## Nb2TiMo4 [R3m]
PBEsol results
remark: without LO-TO splitting
highest optical phonon frequency at Γ: 279 cm^-1

## monoclinic MgSn4Se5 [C2/m]
PBEsol results
remark: without LO-TO splitting
highest optical phonon frequency at Γ: 200 cm^-1

## tetragonal GeO2 [I-4]
HSE06 results
remark: without LO-TO splitting
highest optical phonon frequency at Γ: 984 cm^-1
measured: GeO2 (rutile-type, P42/mnm): highest zone-centre phonon 873 cm⁻¹ (300 K, micro-Raman spectroscopy)

## trigonal YScAlN3 [P3m1]
r2SCAN results
remark: without LO-TO splitting
highest optical phonon frequency at Γ: 681 cm^-1